Simulation summary

Within DFT-r2SCAN, kesterite Cu2ZnSnSe4 in I-4, #82 (biaxial ε_∥ = -1.5%, (001) plane) is found to have a volume of 22.8 Å³/atom. Experiment gives unstrained Cu2ZnSnSe4 (I-42m) a volume of 22.93 Å³/atom (diffraction).
Within DFT-PBEsol, BiCrO3 in R32, #155 (-3% axial strain in the [0001] direction) is found to have a volume of 12.5 Å³/atom. In experiments on unstrained BiCrO3 (C2/c), the volume is 11.78 Å³/atom (7 K, diffraction).
Within DFT-PBE, SnCSi in P3m1, #156 is found to have a volume of 17.8 Å³/atom.
Within DFT-PBE, Ba2TiRuO6 in Fm-3m, #225 is found to have a volume of 13.1 Å³/atom.
Ba3SnNb2O9 in P-3m1 was studied in SevenNet-l3i5 (machine-learned potential), where its volume equals 16.1 Å³/atom.
Within DFT-r2SCAN, CuZnSn2O6 in R3 is found to have a volume of 11.3 Å³/atom.
Within CHGNet 0.3.0 (machine-learned potential), α-WO3 in P4/ncc, #130 (+3% axial strain in the [110] direction) is found to have a volume of 14.8 Å³/atom. In experiments on unstrained WO3 (P4/ncc), the volume is 13.74 Å³/atom (diffraction).
Within EAM (force field), TiMoAl2 in Amm2 is found to have a volume of 17.3 Å³/atom.
Within MACE-MPA-0 (machine-learned potential), MnSe in P63/mmc, #194 is found to have a volume of 20.1 Å³/atom. When MnSe (P63mc) is measured, the volume is 24.70 Å³/atom (diffraction).
RuCoNiSi6 in I4mm, #107 was studied in PET-OMat-S (machine-learned potential), where its volume equals 13.8 Å³/atom.
In8Te2Se3S3 in Pm, #6 (biaxial ε_∥ = +1.5%, (001) plane) was studied in PET-MAD-S 1.6+D3(BJ) (machine-learned potential), where its volume equals 30.3 Å³/atom.
Within PBE+D3(BJ), BiSbTe3 in Cm, #8 (under 1 GPa pressure) is found to have a volume of 30.8 Å³/atom.
ZrSi2CGe2 in P3m1, #156 was studied in PET-OMat-S (machine-learned potential), where its volume equals 16.8 Å³/atom.
Within DFT-PBE, PtPdRu2Si4 in Pm, #6 is found to have a volume of 14.3 Å³/atom.
TiNi in P4/nmm, #129 (under 7.5 GPa pressure) was studied in DFT-PBEsol, where its volume equals 12.5 Å³/atom. Experimentally, TiNi (P21/m) at ambient pressure has a volume of 13.64 Å³/atom (diffraction).
Sn5Ge3Pb4 in P3m1 was studied in DFT-PBEsol, where its volume equals 33.4 Å³/atom.
Within PBE+U, Gd2Pt3Pd4In16 in Cmmm, #65 is found to have a volume of 22.6 Å³/atom.
Within DFT-r2SCAN, A15 Nb3Pt (biaxial ε_∥ = +2%, (001) plane) is found to have a volume of 17.7 Å³/atom. Experimentally, unstrained Nb3Pt (Pm-3n) has a volume of 17.13 Å³/atom (diffraction).
Within DFT-PBE, CsMnI3 in P63/mmc is found to have a volume of 42.3 Å³/atom. In experiments on it, the volume is 40.42 Å³/atom (diffraction).
Ti3VSi8 in C222, #21 (biaxial ε_∥ = +2%, (001) plane) was studied in DFT-PBEsol, where its volume equals 13.9 Å³/atom.
Sb4SeTe5 in P1, #1 (biaxial ε_∥ = +0.5%, (010) plane) was studied in r2SCAN+D3(BJ), where its volume equals 32.0 Å³/atom.
Within DFT-PBEsol, fct FePt is found to have a volume of 13.4 Å³/atom. In the lab, it shows a volume of 13.70 Å³/atom (diffraction).
Nb2ZrCN2 in I4/mmm, #139 was studied in PET-OMat-S (machine-learned potential), where its volume equals 11.6 Å³/atom.
Pb2SSe in R-3m, #166 (+4.5% axial strain in the [0001] direction) was studied in DFT-PBE, where its volume equals 28.9 Å³/atom.